Calculated properties

According to mBEEF, As2Sb2Te2Se (P21/m) (remark: doubtful: it includes the strain energy of another functional's geometry) has an excess enthalpy over a mechanical mixture of R$\bar{3}$m As$_2$Sb$_2$Te$_3$ and R$\bar{3}$m As$_2$Sb$_2$Se$_3$ of 10.47 meV atom⁻¹.

At the DFT-PBEsol level, the (101) tetragonal Ni$_2$SrGe$_2$ surface (I4/mmm, No. 139) (3.8-Å-thick slab) (remark: doubtful) shows a mean density of states in a window of roughly ±0.2 eV centred on E$_F$ of 0.377 states/eV per atom.

At the DFT-PBEsol level, Au4Ag2Cd2Sn (C2/m) shows a mean atomic volume of 18.6 Å³/atom.

According to MACE-MPA-0 (machine-learned potential), Sc4Ru3Fe (I4/mmm) has an arithmetic mean of the Voigt and Reuss shear moduli of 51.63 GPa, a VRH Young's modulus of 136.8 GPa, a stiffness matrix element C11 of 194.5 GPa, a stiffness matrix element C12 of 117.9 GPa, a stiffness matrix element C13 of 80.22 GPa and a stiffness matrix element C33 of 229.5 GPa.

At the PET-OMat-S (machine-learned potential) level, Mg substituting for Zn in YScAgZn (F-43m) (1 in 8) shows an energy of substitution of 0.71 eV.

According to DFT-HSE06, the (100) monoclinic MnCaF$_6$ surface (C2/m, No. 12) (3.9-Å-thick slab) (remark: doubtful: the result may have an error that comes from the set-up or the analysis) has a largest on-site spin moment of 2.597 μ_B.

At the TM level, monoclinic SnTaZrSe$_6$ (Cm, No. 8) shows a mean density of states in a window of roughly ±0.2 eV centred on E$_F$ of 0.250 states/eV per atom.

According to DFT-HSE06, a neutral P-site vacancy in tetragonal Ni$_4$TaP$_2$ (P4$_2$/mnm, No. 136) (28-site supercell) has a mean density of states in a window of roughly ±0.4 eV centred on E$_F$ of 0.499 states/eV per atom.

According to PET-OMat-S (machine-learned potential), a neutral La-site vacancy (next to 3 Au, 1 La and 12 Ni) in monoclinic AuNi$_8$La$_3$ (Cm, No. 8) (36-atom supercell, referenced to the pure elements) (remark: doubtful: a label or description may not fit the structure that was computed) has an E$_f$ of 1.36 eV.

At the MACE-MPA-0 (machine-learned potential) level, Ni5Pd3Cu4Sn4 (Pmmm) shows a bulk modulus K of 138 GPa.

At the DFT-r2SCAN level, trigonal CrMgF$_6$ (P312, No. 149) shows a mean atomic volume of 11.1 Å³/atom. In the lab, CrMgF6 (R-3) shows a volume of 12.29 Å³/atom (diffraction).

According to r2SCAN+D3(BJ), hexagonal Ca$_2$NCl (calcium nitride chloride) (P6$_3$/mmc, No. 194) (remark: doubtful: it includes the strain energy of another functional's geometry) has an E$_f$ of -1.90 eV per atom.